First-principles data

crystal, symmetry, case, method, result, experimental value
TmAu2, I4/mmm, -, optB86b-vdW, lattice constant a 3.663 angstrom; c 8.920 angstrom, "a = 3.648, c = 8.9 Å (MoSi2 type)"
CsCl-type FeAl, -, -, AM05, site-resolved spin magnetic moment of Fe 0.71 μB, ordered moment 0 μB (for Fe)
L12 Pd3Sn, Pm-3m, -, PBEsol, formation enthalpy -0.54 eV per atom, -
In2Te3, Imm2, -, rev-vdW-DF2, formation enthalpy -0.26 eV per atom, "In2Te3 (F-43m): formation enthalpy -47.4 kcal/mol, or -0.411 eV/atom (298 K, combustion calorimetry)"
RuO2, Pa-3, -, AM05, net spin moment 0.00 Bohr magnetons per atom, -
orthorhombic CsPbBr3, Pnma, -, r2SCAN, ε∞ 4.00, -
Th2Se5, Pbcn, -, HSE06+D3, lattice constant a 7.868 angstrom; unit-cell edge length b 10.521 angstrom; c 7.886 angstrom, "a = 7.922, b = 10.716, c = 7.938 Å (diffraction, on the paper's own axes)"
ThOS, P4/nmm, -, r2SCAN, c 6.775 angstrom, "a = 3.96, c = 6.75 Å (tetragonal)"
wurtzite InN, -, -, vdW-DF2, longitudinal sound speed cl 5.20 km/s; shear-wave speed 2.85 km/s; Debye temp. 367 K, "Debye temperature 660 K (wurtzite, calorimetric, calorimetry)"
NaInTe2, I4/mcm, -, HSE06+D3, "calculated smallest direct band-gap energy Eg,dir 1.52 eV", -
MAX-phase Ti2GeC, -, -, AM05, bulk modulus B 169 GPa, "bulk modulus 211 GPa (298 K, compression)"
PdSe, P42/mbc, on the r2SCAN structure, r2SCANh, "calculated smallest direct band-gap energy Eg,dir 0.93 eV", -
Mn3Al2Si3O12, Ia-3d, -, HSEsol, mean atomic volume 9.6 Å³ per atom, "volume 9.83 Å³/atom (293 K, diffraction)"
Ni3V2O8, Cmce, -, PBEsol, mean atomic volume 10.3 Å³ per atom, "volume 10.70 Å³/atom (299 K, diffraction)"
orthorhombic ZnGeN2, Pna21, -, r2SCAN, crystal cohesive energy 4.07 eV per atom, -
diaspore (AlO(OH)), Pnma, -, r2SCAN, lattice constant a 9.406 angstrom; unit-cell edge length b 2.840 angstrom; c 4.393 angstrom, "a = 9.421, b = 2.845, c = 4.401 Å (diffraction, on the paper's own axes)"